With MACE-MPA-0 (machine-learned potential), we obtain for Sc4YN5 (space group C2/m, #12) (remark: without LO-TO splitting) a highest Γ-point phonon frequency of 613 1/cm.
With rigid-ion Morse (force field), we obtain for MgSiO3 (magnesium metasilicate) (space group R32, #155) an average volume per atom of 9.1 Å³ per atom. Experiment gives MgSiO3 (Pbca) a volume of 10.43 Å³/atom (diffraction).
Calculations on MnAu (space group Pm-3m) (on the lattice of MnZn) with PBE yield a density of states N(E) averaged over approximately EF ± 0.2 eV of 0.737 states/eV per atom, a ⟨vF⟩ of 5.284 10⁵ m/s, a spin polarization P close to the Fermi level of -56.80 %, a modulus of rigidity (Hill average) of 48.00 GPa, a Young's modulus E in the Hill approximation of 136.4 GPa and a second-order elastic constant C11 of 291.7 GPa.
Calculations on VLi4H4 (space group I4/m, #87) with PBEsol (remark: not the ground state) yield an average volume per atom of 9.2 Å³ per atom.